Computed values

PBE+D3(BJ) predicts that ordered GaSe0.125S0.875 [P3m1] (under 0.5 GPa) has a unit-cell edge length a of 3.619 Å, a c lattice constant of 30.77 Å, a density ρ of 4.096 g/cm3 and an average distance from each atom to its closest neighbor of 2.368 Å.

DFT-PBEsol gives HfCdAs2O8 [I-4m2] (biaxial ε∥ = -0.8%, (001) plane) a unit-cell edge length a of 6.826 Å, a c lattice constant of 6.198 Å, a density ρ of 6.541 g/cm3, an average distance from each atom to its closest neighbor of 1.787 Å, a distance from oxygen to the closest atom in its first coordination shell of 1.707 Å and a maximum first-shell O–neighbour separation r_max of 1.712 Å.

PBE+U gives Rb4NiO3 (rubidium nickel oxide) [P-1] a unit-cell edge length a of 6.913 Å, a b-axis lattice constant of 6.924 Å and a c lattice constant of 9.496 Å.

DFT-PBE predicts that Zr2CN [C2/m] has a unit-cell edge length a of 10.92 Å, a b-axis lattice constant of 3.293 Å, a c lattice constant of 5.699 Å, a density ρ of 6.862 g/cm3, an average distance from each atom to its closest neighbor of 2.312 Å and a conventional unit-cell parameter β of 100.0 degrees.

DFT-PBE gives PbRuO4 [Cmmm] (at 8 GPa) a unit-cell edge length a of 6.734 Å, a b-axis lattice constant of 6.721 Å, a c lattice constant of 3.264 Å, a density ρ of 8.370 g/cm3, an average distance from each atom to its closest neighbor of 2.001 Å and a distance from lead to the closest atom in its first coordination shell of 2.166 Å.

DFT-PBEsol predicts that antifluorite magnesium stannide [Fm-3m] has a unit-cell edge length a of 6.736 Å, a density ρ of 3.636 g/cm3 and an average distance from each atom to its closest neighbor of 2.917 Å. Experimentally, it has a = 6.777 Å (fluorite type (C1)) and a density of 3.53 g/cm³ (antifluorite).

DFT-r2SCAN predicts that InI [Cmcm] has a unit-cell edge length a of 4.881 Å, a b-axis lattice constant of 12.89 Å, a c lattice constant of 4.818 Å, a density ρ of 5.298 g/cm3, an average distance from each atom to its closest neighbor of 3.222 Å and a shortest distance between indium and a neighbouring atom of 3.222 Å. In the lab, InI (Cmcm) shows a = 4.763, b = 12.781, c = 4.909 Å (diffraction, on the paper's own axes) and a density of 5.32 g/cm³.

DFT-PBEsol predicts that CoNi3Si8 (cobalt nickel silicide) [Cmmm] (uniaxial strain ε = +4.5% along [010]) has a unit-cell edge length a of 7.468 Å, a b-axis lattice constant of 11.15 Å, a c lattice constant of 3.728 Å, a density ρ of 4.918 g/cm3, an average distance from each atom to its closest neighbor of 2.310 Å and a distance from cobalt to the closest atom in its first coordination shell of 2.298 Å.